Formula  Space group  expt.  Method  Remark  Result
CuCo4InS8  F-43m, #216  -  HSE06  -  lattice contribution to the a-axis thermal conductivity at 300 K (HSE06 + BTE) 14.27 W/mK; HSE06-BTE κl ∥ b at 300 K 14.27 W/mK; lattice part of the thermal conductivity parallel to c at 300 K (Boltzmann transport theory, HSE06 hybrid DFT) 14.27 W/mK; phonon mean-free-path at a normalised accumulated thermal conductivity of 0.5 at 300 K (Peierls–Boltzmann equation, HSE06) 137.5 nm; Tr(κL)/3 of the isotope-pure crystal at 300 K from the phonon Boltzmann equation with HSE06 14.39 W/mK; four-phonon scattering fraction for heat-carrying phonons at 300 K (BTE, HSE06) 5.6 %
TlHoTe2  R-3m  -  HSE06  -  lattice contribution to the a-axis thermal conductivity at 300 K (HSE06 + BTE) 0.90 W/mK; HSE06-BTE κl ∥ b at 300 K 0.90 W/mK; lattice part of the thermal conductivity parallel to c at 300 K (Boltzmann transport theory, HSE06 hybrid DFT) 0.63 W/mK; phonon mean-free-path at a normalised accumulated thermal conductivity of 0.5 at 300 K (Peierls–Boltzmann equation, HSE06) 8.6 nm; Tr(κL)/3 of the isotope-pure crystal at 300 K from the phonon Boltzmann equation with HSE06 0.81 W/mK; four-phonon scattering fraction for heat-carrying phonons at 300 K (BTE, HSE06) 21.9 %
bromellite (BeO)  -  thermal conductivity = 370 W/(m K) (bromellite, in the basal plane), thermal conductivity = 2.5 W/(cm K) (approximate)  HSE06  -  lattice contribution to the a-axis thermal conductivity at 300 K (HSE06 + BTE) 390.34 W/mK; HSE06-BTE κl ∥ b at 300 K 390.34 W/mK; lattice part of the thermal conductivity parallel to c at 300 K (Boltzmann transport theory, HSE06 hybrid DFT) 386.10 W/mK; phonon mean-free-path at a normalised accumulated thermal conductivity of 0.5 at 300 K (Peierls–Boltzmann equation, HSE06) 104.7 nm; Tr(κL)/3 of the isotope-pure crystal at 300 K from the phonon Boltzmann equation with HSE06 396.16 W/mK; four-phonon scattering fraction for heat-carrying phonons at 300 K (BTE, HSE06) 5.0 %
Zn2InSbN4  Pmn2_1, #31  -  HSE06  -  lattice contribution to the a-axis thermal conductivity at 300 K (HSE06 + BTE) 43.75 W/mK; HSE06-BTE κl ∥ b at 300 K 35.92 W/mK; lattice part of the thermal conductivity parallel to c at 300 K (Boltzmann transport theory, HSE06 hybrid DFT) 42.76 W/mK; phonon mean-free-path at a normalised accumulated thermal conductivity of 0.5 at 300 K (Peierls–Boltzmann equation, HSE06) 262.3 nm; Tr(κL)/3 of the isotope-pure crystal at 300 K from the phonon Boltzmann equation with HSE06 44.75 W/mK; four-phonon contribution to the total scattering rate of heat-carrying phonons at 300 K (HSE06) 5.29 %
stishovite (SiO2)  P4_2/mnm, #136  thermal conductivity = 80 W/(m K) (single crystal, 295 K, time-domain thermoreflectance)  HSE06  -  lattice contribution to the a-axis thermal conductivity at 300 K (HSE06 + BTE) 67.80 W/mK; HSE06-BTE κl ∥ b at 300 K 67.80 W/mK; lattice part of the thermal conductivity parallel to c at 300 K (Boltzmann transport theory, HSE06 hybrid DFT) 125.69 W/mK; phonon mean-free-path at a normalised accumulated thermal conductivity of 0.5 at 300 K (Peierls–Boltzmann equation, HSE06) 50.8 nm; Tr(κL)/3 of the isotope-pure crystal at 300 K from the phonon Boltzmann equation with HSE06 89.03 W/mK; four-phonon scattering fraction for heat-carrying phonons at 300 K (BTE, HSE06) 2.1 %
NiSeO4  Cmcm, #63  -  HSE06  without scattering by spins  lattice contribution to the a-axis thermal conductivity at 300 K (HSE06 + BTE) 9.49 W/mK; HSE06-BTE κl ∥ b at 300 K 8.03 W/mK; lattice part of the thermal conductivity parallel to c at 300 K (Boltzmann transport theory, HSE06 hybrid DFT) 6.55 W/mK; Tr(κL)/3 of the isotope-pure crystal at 300 K from the phonon Boltzmann equation with HSE06 8.14 W/mK; largest eigenvalue of the κl tensor at 300 K (HSE06 + BTE) 9.49 W/mK
NdAgO2  R-3m  -  HSE06  -  lattice contribution to the a-axis thermal conductivity at 300 K (HSE06 + BTE) 13.45 W/mK; HSE06-BTE κl ∥ b at 300 K 13.45 W/mK; lattice part of the thermal conductivity parallel to c at 300 K (Boltzmann transport theory, HSE06 hybrid DFT) 18.42 W/mK; phonon mean-free-path at a normalised accumulated thermal conductivity of 0.5 at 300 K (Peierls–Boltzmann equation, HSE06) 117.6 nm; Tr(κL)/3 of the isotope-pure crystal at 300 K from the phonon Boltzmann equation with HSE06 15.49 W/mK; four-phonon scattering fraction for heat-carrying phonons at 300 K (BTE, HSE06) 15.3 %
BiMoO4  Cmcm  -  HSE06  without scattering by electrons; metallic, and in good metals electrons carry most of the heat; the lattice part leaves out scattering by electrons, so may be too high  lattice contribution to the a-axis thermal conductivity at 300 K (HSE06 + BTE) 5.04 W/mK; HSE06-BTE κl ∥ b at 300 K 1.78 W/mK; lattice part of the thermal conductivity parallel to c at 300 K (Boltzmann transport theory, HSE06 hybrid DFT) 2.99 W/mK; Tr(κL)/3 of the isotope-pure crystal at 300 K from the phonon Boltzmann equation with HSE06 3.28 W/mK; largest eigenvalue of the κl tensor at 300 K (HSE06 + BTE) 5.04 W/mK